Computed values

DFT (PBE) gives Al2PAs (R3m) a theoretical band gap of 1.47 eV.

DFT (PBEsol) predicts that the As_Se defect in Mg₂CdSe₂S (Cmc2₁) (As doping level: 25%) has a net spin moment of the cell of 1 μB and a largest spin moment on one atom of 0.292 μB.

DFT (PBE) predicts that Co₄Ni₂PtCu₅ intermetallic (Pmm2) has a density of states within about 0.4 eV of the Fermi level of 0.999 states/eV per atom, a spin polarisation near the Fermi level of -58.88 %, a largest spin moment on one atom of 1.780 μB and an energy of mixing from Co4Ni3Cu5 and Co4Pt3Cu5 in the Pmm2 structure of -2.755 meV/atom.

DFT (PBEsol) gives the Li_Ni defect in cobalt nickel silicide Co₂NiSi₆ (P-3m1) (sublattice concentration 1/4) (remark: doubtful) a density of states within about 0.4 eV of the Fermi level of 0.233 states/eV per atom.

SevenNet-0 (machine-learned potential) predicts that Nb6BiSb (Pm-3) has a shear modulus (Hill average) of 51.82 GPa, a Young's modulus (Hill average) of 139.7 GPa, a highest zone-centre vibration of the computed cell of 171.9 cm⁻¹, an energy of mixing from Nb3Sb and Nb3Bi in the Pm-3n structure of 5.852 meV/atom, a Poisson's ratio (Hill average) of 0.348 and a longitudinal speed of sound in a polycrystal of 4.801 km/s.

MACE-MPA-0 (machine-learned potential) predicts that a neutral Mg vacancy (site 2 of 2) in Mg2TiGeO6 (R3) (40-atom cell, from the pure elements) has a defect formation energy of 7.94 eV.

DFT (PBE) gives ordered Mg₀.₂₅Zn₀.₇₅O (Amm2) a theoretical smallest direct gap of 1.304 eV. In experiments on Mg0.25Zn0.75O (alloy, P63mc), the band gap is 3.83 eV (film, optical absorption).

DFT (PBEsol) predicts that the Mo_Hf defect in HfTiTa₂Nb₂C₆ (P3m1) (sublattice concentration 1/4) has a lattice constant a of 3.139 Å, a lattice constant c of 15.34 Å, a mean distance from the doped site to its 6 nearest neighbours of 2.233 Å and a change in volume per atom of -0.775 %.

DFT (PBEsol) predicts that HfZrC2 (Pmmn) has a theoretical band gap of 0.00 eV.

PET-OMAD-S+D3(BJ) (machine-learned potential) predicts that a (110)-oriented surface of yttrium scandium nitride YSc₂N₃ (I4/mmm) (6.9 Å thick film) has a surface energy of 1.72 J/m2.

DFT (PBE) gives the Hf_V defect in gallium vanadium carbide GaVC₂ (R3m) (sublattice concentration 1/7) a substitution energy of -0.02 eV.

PET-OMat-S (machine-learned potential) gives PdPtSTe (Pmm2) a shear modulus (Hill average) of 16.35 GPa and a Young's modulus (Hill average) of 46.11 GPa.

optB88-vdW gives the (010) surface of AgGaAsBr (Cc) (12.5 Å film) (remark: doubtful: it includes the strain energy of another functional's geometry) a surface energy of 0.28 J/m2.

PBE+D3(BJ) predicts that the neutral Al_As defect in wurtzite aluminum arsenide (P6₃mc) (supercell size: 36 atoms) (remark: doubtful) has a net spin moment of the cell of 0.349 μB and a largest spin moment on one atom of 0.028 μB.

DFT (PBE) gives AsSbSTe₂ (C2/m) a shortest distance between two atoms of 2.411 Å.

DFT (PBE) predicts that the C_N defect in InGaNAs (R3m) (C doping level: 25%) has a density of states within about 0.4 eV of the Fermi level of 0.239 states/eV per atom.

r²SCAN+SOC gives ordered WGe₀.₅Si₁.₅(010) (Cmmm) (4.0 Å thick film) (remark: doubtful: it includes the strain energy of another functional's geometry) a surface energy of 2.22 J/m2.

PBE+D3(BJ) predicts that a 2D form of ordered Mg₀.₅Hg₀.₅I₂ (P2₁/m) (thickness of 2 layers) has a mean distance to the nearest neighbour of 2.771 Å, a height between the outermost atoms of 9.919 Å and a mean spacing of the layers of 6.373 Å.

PBE+D3(BJ) predicts that Sn2GeSe6 (C2/m) has a theoretical gap between filled and empty levels of 0.041 eV.

DFT (PBE) gives a sheet of In3Al2GaSe6 (remark: doubtful) an electron affinity of 3.65 eV.

r2SCAN meta-GGA predicts that a neutral As-on-P antisite (site 2 of 5) in Ga6P5As (P3m1) (36-atom cell, from the pure elements) (remark: doubtful: it includes the strain energy of another functional's geometry) has a defect formation energy of 0.18 eV.

DFT (PBE) gives the P_O defect (next to 1 W) in ordered W₀.₅Mo₀.₅O₃ (P4cc) (sublattice concentration 1/24) (remark: doubtful: the moment doesn't fit the electron count, so bands are partly filled on this k-mesh) a net spin moment of the cell of 1.444 μB and a largest spin moment on one atom of 0.506 μB.

DFT (PBE) gives epsilon-dititanium nitride(100) (P4₂/mnm) (5.0 Å thick film) a surface energy of 2.62 J/m2.

r2SCAN meta-GGA predicts that a 2D form of Pb₂SeSO₆ (remark: doubtful) has an electron affinity of 1.86 eV.

r2SCAN meta-GGA gives Be₃ZnS₂Te₂(11-20) (R3m) (3.8 Å thick film) an electron affinity of 2.64 eV.

DFT (PBEsol) gives MoIr intermetallic (R-3m) an energy of formation of -0.12 eV/atom.

PW91 predicts that the (110) surface of Au (Fm-3m) (4.3 Å film) has a density of states within about 0.2 eV of the Fermi level of 0.384 states/eV per atom.

DFT (PBEsol) gives a 2D form of Bi₂Sb₂Se₃Te₃ (remark: doubtful) an electron affinity of 4.81 eV.

HSE06 hybrid DFT predicts that a (001) slab of MgO (magnesia) (about 10 Å thick, with germanium in place of the outermost magnesium) has an electron affinity of 2.89 eV.

r2SCAN meta-GGA predicts that the neutral Nᵢ defect in niobium chromium boride Nb₂CrB₂ (P4/mbm) (relative to the pure elements, supercell of 30 atoms) (remark: doubtful: it includes the strain energy of another functional's geometry) has a defect formation energy of -0.75 eV.

DFT (PBEsol) gives the Li_Mg defect in ordered Mg₀.₅Cd₀.₅Te (P-4m2) (sublattice concentration 1/8) a theoretical widest gap near the Fermi level of 1.464 eV and a theoretical gap between filled and empty levels of 0.000 eV.

HSE06 hybrid DFT gives BaSrTi₂O₆ (BST50) (P4/mmm) a theoretical band gap of 3.16 eV. Experimentally, Ba0.5Sr0.5TiO3 (alloy, Pm-3m) has an optical gap of 3.96 eV (film).